DFT results

[HSE06 hybrid DFT] ordered InSb0.5P0.5 [I-42d]: theoretical least direct gap = 0.76 eV
[HSE06 hybrid DFT] CaMg3SiN4 [I41/a]: theoretical least direct gap = 3.92 eV, density = 3.02 g/cm³, energy above competing phases = -30 meV/atom
[HSE06 hybrid DFT] NiAs2O4 [P42/mbc]: theoretical least direct gap = 4.20 eV
[HSE06 hybrid DFT] Mg3WN4 [Pmn21]: theoretical least direct gap = 5.02 eV, density = 5.07 g/cm³, energy above competing phases = -106 meV/atom
[r2SCAN meta-GGA] TaSr2KO5 [I4/mcm]: theoretical least direct gap = 2.76 eV
[r2SCAN+rVV10] spinel MgSc2Se4 [Fd-3m]: theoretical least direct gap = 1.50 eV [observed: band gap 2.3 eV (powder, optical absorption)]
[HSE06 hybrid DFT] GaMg2AgSe4 [I-42m]: theoretical least direct gap = 2.53 eV
[HSEsol] CuPt-ordered In0.5Ga0.5As: theoretical least direct gap = 0.49 eV, theoretical band gap with spin-orbit coupling = 0.36 eV, density = 5.56 g/cm³, energy above competing phases = 32 meV/atom [observed: In0.5Ga0.5As (alloy, F-43m): band gap 0.72 eV (polycrystal, 300 K, direct, n = 5e16 to 2.5e18 cm-3, photoconductivity)]
[HSE06 hybrid DFT] SnMg3SrN4 [Cm]: theoretical least direct gap = 2.05 eV
[HSE06 hybrid DFT] BaSrPb2O6 [Pmc21]: theoretical least direct gap = 1.09 eV
[HSE06 hybrid DFT] Ba4Ga2O7 [P21/c]: theoretical least direct gap = 5.07 eV, theoretical band gap with spin-orbit coupling = 5.04 eV
[HSEsol] ordered Ba0.5Ca0.5Ga2O4 [Imm2]: theoretical least direct gap = 4.94 eV, density = 5.09 g/cm³, energy above competing phases = -6 meV/atom
[HSE06 hybrid DFT] LuYO2(O2) [P3m1]: theoretical least direct gap = 5.01 eV
[HSE06 hybrid DFT] Pb3BaO4 [P-62c]: theoretical least direct gap = 2.95 eV, theoretical band gap with spin-orbit coupling = 2.88 eV, density = 8.03 g/cm³, energy above competing phases = -1 meV/atom
[HSE06 hybrid DFT] pavonite (Bi3AgS5): theoretical least direct gap = 1.12 eV [observed: band gap 0.6 eV (polycrystal, 295 K, diffuse reflectance absorption edge)]
[HSE06 hybrid DFT] KCeAuS3 [Cmcm]: theoretical least direct gap = 1.95 eV